La3Co in Pnma | PBEsol | magnetic moment per atom: 0.00 Bohr magnetons per atom
Y4Co3Ga16 in P4/mmm | r2SCAN | magnetic moment per atom: 0.00 Bohr magnetons per atom
Ra4Ta4O11 in P4/mmm | r2SCAN | magnetic moment per atom: 0.00 Bohr magnetons per atom
SrPtSn in Pnma | r²SCAN+rVV10 | formation energy from the elements: -0.94 eV atom⁻¹
Mg2SiO4 in Cmc21 | r2SCAN | formation energy from the elements: -2.87 eV atom⁻¹ [observed: Mg2SiO4 (forsterite, Pnma): formation enthalpy = -2174.4 kJ/mol (298 K, assessed for consistency with phase equilibria)]
BaMg2Sb2 in P-3m1 | AFQMC on cohesion (against r²SCAN+rVV10) | AFQMC correction to the cohesive energy: -0.14 eV atom⁻¹
BaCaMgAs2 in Cmc21, (130) facet | r²SCAN+rVV10 | surface energy γ: 0.82 J/m2
KLa2CuSe4 in Cmcm, (130) facet | r²SCAN+rVV10 | VBM depth below vacuum: 4.39 eV
Ta4AlC3 in P63/mmc, compare: mixture | RPBE | volume calculated with the RPBE functional: 13.10 Å^3/atom | energy of formation E_f at the RPBE level: -0.555 eV atom⁻¹ [observed: volume = 12.64 Å³/atom (293 K, diffraction)]
TiFePt2 in P4/mmm | r2SCAN | magnetic moment per atom: 0.49 Bohr magnetons per atom
Ra3In2O5F2 in I4/mmm | r2SCAN | magnetic moment per atom: 0.00 Bohr magnetons per atom
TbAgSn in P63mc | r2SCAN (remark: 4f levels left out) | theoretical band gap: 0.00 eV